Simulation summary

Compound  Symmetry  System  Method  Remark  Result  experimental value
tetragonal SnCd4S5 (100) surface  No. 139  d_slab = 7.7 Å  rev-vdW-DF2  doubtful: it includes the strain energy of another functional's geometry  surface energy 0.59 J/m2  -
tetragonal SnTiSc2N  No. 123  -  BEEF-vdW  -  density of states N(E) averaged over approximately E_F ± 0.4 eV 0.832 states/eV per atom  -
triclinic ordered AlP0.5As0.5  No. 2  -  PBEsol  -  volume 16.9 Å³ per atom  -
Mg2Ir2Si  C2/m  -  LDA  -  density of states N(E) averaged over approximately E_F ± 0.4 eV 0.435 states/eV per atom  -
MnSbO4  P2/c  -  PBEsol  -  average bond length from Mn to its 6 closest atoms 1.985 angstrom  -
Ni3Te2Se4  C2/m  (110) surface, 14.4 Å film  r²SCAN+rVV10  doubtful: it includes the strain energy of another functional's geometry  surface energy 0.96 J/m2  -
cubic ZnCo2Si (110) surface  No. 225  d_slab = 3.9 Å  vdW-DF3-opt2  doubtful: the average over energy may be far from the value at the Fermi level itself, and can even change the other way  density of states N(E) averaged over approximately E_F ± 0.2 eV 1.383 states/eV per atom  -
monoclinic potassium iododichloride (001) surface  No. 15  d_slab = 13.0 Å  SG4  -  surface energy 0.04 J/m2  -
rhombohedral Zn7S4Se3  No. 146  chlorine substitutional on selenium (ClSe), 1 in every 6 substituted  r²SCAN+SOC  -  substitutional energy 1.67 eV  -
ZnW4Ta5  -  film, in (101) orientation,, around 13 Å thick, {510} surface in the parent cubic setting  vdW-DF3-opt2  -  computed E_g 0.00 eV  -
monoclinic CuNiLa2Ge4  No. 5  lead substitutional on germanium (PbGe) (site 2 of 4), 1 in every 16 substituted  PET-OMat-S (machine-learned potential)  -  substitutional energy 1.07 eV  -
orthorhombic Al5CuRh6 (010) surface  No. 65  d_slab = 12.6 Å  r2SCAN  -  work function φ 4.85 eV  -
cubic perovskite monostrontium ruthenate  -  -  LDA  -  density of states N(E) averaged over approximately E_F ± 0.4 eV 0.720 states/eV per atom; spin polarization around the Fermi energy 3.63 %; largest on-site spin moment 0.604 Bohr magnetons  SrRuO3 (Pnma): ordered moment 1.4 μB (for Ru, neutron powder diffraction)
trigonal AlGa7N6P2  No. 156  neutral phosphorus-site vacancy (VP) (next to 4 Ga), 48-atom supercell  HSE06  -  density of states N(E) averaged over approximately E_F ± 0.4 eV 0.079 states/eV per atom  -
hexagonal InCu3 (0001) surface  No. 194  d_slab = 8.6 Å  r2SCAN  -  density of states N(E) averaged over approximately E_F ± 0.2 eV 0.357 states/eV per atom  -
Pb2CoWO6  C2/m  Nb substituting for W, 1 in 4  r2SCAN  not the ground state  cell parameter a 9.678 angstrom; length of lattice vector b 5.649 angstrom; cell length c 5.709 angstrom; mean distance between the dopant and its 6 nearest neighbours 1.995 angstrom; relative change in mean atomic volume -0.264 %  -